DFT-PBE run on cubic BiTiBaNaO6 (#216) (remark: doubtful) finished: hole mass (harmonic mean over directions) = 1.330 m_e
DFT-PBE run on trigonal Ga2CO (#156), under 10 GPa pressure finished: density of states within about 0.2 eV of the Fermi level = 0.120 states/eV per atom
DFT-PBE run on cubic InN (#216) finished: energy relative to the wurtzite structure = 9.48 meV/atom
DFT-PBEsol run on orthorhombic ordered K0.5Li0.5TaO3 (#65) finished: lowest optical phonon at the zone centre (negative if imaginary) = -205.2 cm⁻¹
CHGNet 0.3.0 (machine-learned potential) run on tetragonal Ni3La4O8 (#139), under biaxial strain of -1% in the (001) plane finished: volume = 13.7 Å³ per atom [expt.: unstrained Ni3La4O8 (I4/mmm): volume 13.72 Å³/atom (diffraction)]
DFT-r2SCAN run on SrVF5 (C2/c) finished: largest spin moment on one atom = 1.860 μB
optB86b-vdW run on trigonal ordered In0.25Ga0.75Se0.5S0.5 (#156), under 1 GPa pressure finished: hole mass (harmonic mean over directions) = 0.259 m_e
PET-MAD-S 1.6 (machine-learned potential) run on tetragonal NbBiBa2O6 (#123), under 4.5 GPa pressure finished: volume = 15.2 Å³ per atom
LAK run on tetragonal ordered GeS0.5Se0.5 (#123) finished: calculated band gap = 0.00 eV [expt.: GeS0.5Se0.5 (alloy, Pnma): band gap 1.38 eV (polarised absorption and photoreflectance)]
DFT-r2SCAN run on ordered In0.5Ga0.5S0.5Se0.5, nanosheet, under an in-plane biaxial strain of +0.5% finished: hole mass (harmonic mean over directions) = 0.316 m_e, energy relative to the unstrained cell = 0.364 meV/atom, mean in-plane stress, positive in tension = 0.440 N/m
DFT-PBE run on rhombohedral CdB2ZrO6 (#148), under biaxial strain of +2% in the (0001) plane finished: hole mass (harmonic mean over directions) = 1.253 m_e, energy relative to the unstrained cell = 6.817 meV/atom, mean in-plane stress, positive in tension = 5.041 GPa
DFT (LDA) run on hexagonal MoTi2NbS8 (#187), uniaxial strain ∥ [11-20]: +1.6% finished: density of states within about 0.4 eV of the Fermi level = 0.426 states/eV per atom
r²SCAN+rVV10 run on trigonal TiWS2Te2 (#156) finished: density of states at the Fermi level = 0.398 states/eV per atom
DFT-PBEsol run on zinc-blende GeC (F-43m), -0.75% biaxial strain in the (110) plane finished: hole mass (harmonic mean over directions) = 0.356 m_e, energy relative to the unstrained cell = 2.017 meV/atom, mean in-plane stress, positive in tension = -3.549 GPa
PBE+D3(BJ) run on Ca3BiTaO7 (I4mm), at 2 GPa finished: volume = 15.5 Å³ per atom
MACE-MPA-0 (machine-learned potential) run on alpha-Ga, uniaxial strain ∥ [010]: -1.6% finished: lowest optical phonon at the zone centre (negative if imaginary) = 59.24 cm⁻¹
MACE-MPA-0 (machine-learned potential) run on Mg3Cu5S7Se (P3m1) (remark: without LO-TO splitting) finished: highest zone-center phonon frequency = 347 cm⁻¹
SevenNet-l3i5 (machine-learned potential) run on tetragonal PbHfBa2O6 (#87) finished: volume = 15.6 Å³ per atom
DFT-r2SCAN run on hexagonal Pd2La (#191) finished: calculated band gap = 0.00 eV
DFT-PBE run on Mn3AgN (P-4m2), -1.5% biaxial strain in the (001) plane, other dimensions held finished: mean distance to the nearest neighbour = 2.108 Å, shortest distance from Mn to its first shell of neighbours = 1.940 Å, longest distance from Mn to its first shell of neighbours = 1.974 Å
PBE+U run on KVOF3 (C2/m) finished: volume = 15.9 Å³ per atom
PET-OMat-S (machine-learned potential) run on ScAg2 (I4/mmm), +1.5% uniaxial strain along [110] finished: lowest optical phonon at the zone centre (negative if imaginary) = 110.6 cm⁻¹
PBE+D3(BJ) run on monoclinic AlB3P4 (#12) finished: formation energy = 0.04 eV per atom
DFT-PBE run on Ca2CrO2Cl2 (I4/mmm) (remark: not the ground state) finished: formation energy = -2.39 eV per atom
AM05 run on γ-AlTi finished: formation energy = -0.41 eV per atom [expt.: formation enthalpy -0.377 eV per atom]
DFT (LDA) run on high-temperature Ru2Ge3, ε_biax = +1.5% in the (001) plane, all other strains zero finished: energy relative to the unstrained cell = 9.087 meV/atom, mean in-plane stress, positive in tension = 6.591 GPa
MACE-MPA-0 (machine-learned potential) run on quartz-type BPO4 (P3121), +1% biaxial strain in the (0001) plane finished: energy relative to the unstrained cell = 1.004 meV/atom, mean in-plane stress, positive in tension = 1.575 GPa
DFT-PBE run on thortveitite-type Mg2As2O7 (#12), under biaxial strain of -1% in the (001) plane finished: volume = 12.2 Å³ per atom [expt.: unstrained Mg2As2O7 (C2/m): volume 11.77 Å³/atom (diffraction)]
DFT-PBEsol run on TaGe2 (P6222), +3% uniaxial strain along [0001] finished: volume = 16.1 Å³ per atom [expt.: unstrained TaGe2 (P6222): volume 15.79 Å³/atom (diffraction)]
optB86b-vdW run on SnGeRhVTe6, nanosheet (remark: doubtful) finished: work function = 4.90 eV
DFT-PBEsol run on Cd3SSeTe (P3m1) finished: formation energy = -0.50 eV per atom
PBE+U run on GdMn6Sn6 (P6/mmm) finished: volume = 17.9 Å³ per atom